Simulation summary

Ag2Al2S3Se (C2), Cl substituting for S (site 1 of 2), 1 in 12 by HSE => computed width of the largest electronic gap close to E$_{F}$ 2.496 eV, computed HOMO-LUMO gap 0.000 eV
rutile GeO2 (P42/mnm), Pb substituting for Ge, 25% Pb by DD-r2SCANH+SOC => computed width of the largest electronic gap close to E$_{F}$ 3.667 eV, computed HOMO-LUMO gap 3.667 eV; vs observed: undoped GeO2 (rutile, P42/mnm): band gap = 4.68 eV (10 K, optical absorption)
GaAlBN3 (Cc) by DD-PBE0 => computed width of the largest electronic gap close to E$_{F}$ 5.693 eV, computed HOMO-LUMO gap 5.693 eV
orthorhombic MgSiN2 (Pna21), As substituting for N (site 1 of 2), 1 in 16 by HSE => computed width of the largest electronic gap close to E$_{F}$ 4.094 eV, computed HOMO-LUMO gap 4.094 eV; vs observed: undoped MgSiN2 (Pna21): band gap = 5.6 eV (X-ray emission and absorption)
Mg$_{2}$Cd$_{4}$S$_{3}$Se$_{3}$ (P2/m), neutral F interstitial ($\mathrm{F_{i}}$), 24-atom simulation cell by HSE (remark: doubtful: a hybrid seldom loses a moment, so this one has probably kept a false state from its start) => computed width of the largest electronic gap close to E$_{F}$ 0.681 eV, computed HOMO-LUMO gap 0.000 eV, total magnetic moment per cell 0.000 Bohr magnetons, maximum local spin moment 0.000 Bohr magnetons
TiSiC2 (P-4m2) by HSE => computed width of the largest electronic gap close to E$_{F}$ 1.055 eV, computed HOMO-LUMO gap 1.055 eV
titania-II (Pbcn), Ge substitutional on Ti ($\mathrm{Ge_{Ti}}$), site fraction 1/8 by HISS => computed width of the largest electronic gap close to E$_{F}$ 4.706 eV, computed HOMO-LUMO gap 4.706 eV; vs observed: TiO2 (Pbcn): optical gap = 3.18 eV (nanostructure, roughly, taken as an indirect gap, at an unstated temperature, by EELS and diffuse reflectance, on a nanocrystalline powder)
CdZn$_{6}$O$_{7}$ (Imm2) by ωB97X => computed width of the largest electronic gap close to E$_{F}$ 7.037 eV, computed HOMO-LUMO gap 7.037 eV
AgInPtO$_{4}$ (Imma) by HSE => computed width of the largest electronic gap close to E$_{F}$ 1.982 eV, computed HOMO-LUMO gap 1.982 eV
ScBi$_{3}$O$_{6}$ (P2$_{1}$/c), neutral O-site vacancy ($\mathrm{V_{O}}$) (site 1 of 3), 40-atom simulation cell by HSE => computed width of the largest electronic gap close to E$_{F}$ 2.215 eV, computed HOMO-LUMO gap 2.215 eV
Zr$_{2}$Se$_{3}$Te, neutral antisite Se on the Te sublattice ($\mathrm{Se_{Te}}$) in a sheet, 36-atom simulation cell by HISS => computed width of the largest electronic gap close to E$_{F}$ 1.030 eV, computed HOMO-LUMO gap 1.030 eV
Cu3VSe2Te2 (Cmm2) by r2SCAN50 (remark: doubtful: the cells may be in different spin or electronic states, so their differences needn't come from the stated change) => computed width of the largest electronic gap close to E$_{F}$ 3.053 eV, computed HOMO-LUMO gap 3.053 eV